Calculated properties

Within HSE06@PBE, In2GaP3 in I-4m2, tetragonal ((110) plane strained biaxially by -3%) is found to have a calculated smallest direct gap of 1.619 eV.

A 2D sheet of MoO3 (ε_biax = +1.5% in plane) was studied in HSE06@PBE, where its calculated smallest direct gap equals 4.420 eV.

Within DFT-r2SCAN, YScAlN3 in I4mm, tetragonal is found to have a calculated smallest direct gap of 0.906 eV.

MgGeN2 in P21/c, monoclinic ((010) plane strained biaxially by +2%) was studied in DFT-HSE06, where its calculated smallest direct gap equals 3.588 eV. Experiment gives MgGeN2 (Pna21) a band gap of 4.28 eV (film, optical transmittance).

Within rev-vdW-DF2, SnOS in P213 (+2% uniaxial strain along [110]) (remark: doubtful: the gap is so narrow that the bands may be crossed or inverted) is found to have a calculated smallest direct gap of 0.226 eV.

KAgBr2 in P-3m1 was studied in PBE0, where its calculated smallest direct gap equals 3.860 eV.

Within HSE06@PBE, Ge2ZrHfO6 in Pmm2, orthorhombic is found to have a calculated smallest direct gap of 3.128 eV.

CdZn3S3Se in Pm, monoclinic ((001) plane strained biaxially by +1%) was studied in HSE06@PBE, where its calculated smallest direct gap equals 2.673 eV.